Simulation summary

With r2SCAN, we obtain for the (101) surface of TaReSi (Ima2) a surface energy σ of 2.3 J/m2.
With r2SCAN, we obtain for CrAlCa2O5 (Ima2) a site magnetic moment (max.) of 2.31 μB, a volume magnetization μ_0M of 0.00 T and an energy change from FM to the most stable non-FM ordering of -103 meV per magnetic atom.
With rev-vdW-DF2, we obtain for In2Bi2Te5 (P-3m1) a mass per unit volume of 7.22 g/cm³, an energy relative to competing phases of 4 meV atom⁻¹ and a DOS(E_F) of 0.30 per eV per atom.
With r2SCAN, we obtain for AlCuPu (Imma) an enthalpy of formation of -0.3 eV/atom.
Calculations on In8As7P (F-43m) with r2SCAN+rVV10 yield an enthalpy of formation of -0.4 eV/atom.
Calculations on LiNbO3-type ZnSnO3 (R3c) with r2SCAN yield a depth of the in-gap state of the self-trapped hole of 1.02 eV and a self-trapping energy E_ST of a hole of 0.369 eV.
With HSE06, we obtain for CuAu-ordered GaInP2 a computed smallest direct band-gap energy E_g,dir of 1.82 eV. In the lab, GaInP2 (alloy, F-43m) shows a band gap of 1.9 eV (295 K).
With r2SCAN, we obtain for spiroffite-type Co2Te3O8 an atomic volume of 15 Å^3/atom.
With r2SCAN, we obtain for titanium phosphide (TiP) (Fm-3m) an enthalpy of formation of -1.2 eV/atom. Measurements on TiP (hexagonal, P63/mmc) find a formation enthalpy of -283 kJ/mol (298 K).
Calculations on MgAgCl3 (R-3) with r2SCAN+rVV10 yield an enthalpy of formation of -1.6 eV/atom.
Calculations on Mo32C15F (P2) (no spin) with r2SCAN yield a mass per unit volume of 9.03 g/cm³, a cohesion energy of 6.26 eV/atom and a DOS(E_F) of 0.542 per eV per atom.
Calculations on TaMnO4 (P-1) with r2SCANh yield an atomic volume of 11 Å^3/atom.